Experimentally, undoped Lu2O7Si2 (C2/m) has an optical gap of 7.15 eV (10 K, exciton peak in synchrotron VUV luminescence excitation). According to r2SCAN+rVV10, the point defect Ir_Lu in C-type Lu2O7Si2 (1 out of 6) has a calculated largest energy gap near the Fermi level of 2.887 eV and a calculated HOMO-LUMO energy gap ΔE_HL of 2.887 eV.

At the HSE06 level, the point defect Bi_Te (site 7 of 7) in triclinic Cd2Te7Zn5 [#1] (1 out of 14) shows a calculated largest energy gap near the Fermi level of 1.402 eV and a calculated HOMO-LUMO energy gap ΔE_HL of 0.000 eV.

According to HSE06, the point defect Va_O^0 in trigonal Cd2OS [#156] (36-atom supercell) has a calculated largest energy gap near the Fermi level of 1.454 eV and a calculated HOMO-LUMO energy gap ΔE_HL of 1.454 eV.

At the revPBE0 level, monoclinic GeN8Si3Sn2 [#12] shows a calculated largest energy gap near the Fermi level of 3.099 eV and a calculated HOMO-LUMO energy gap ΔE_HL of 3.099 eV.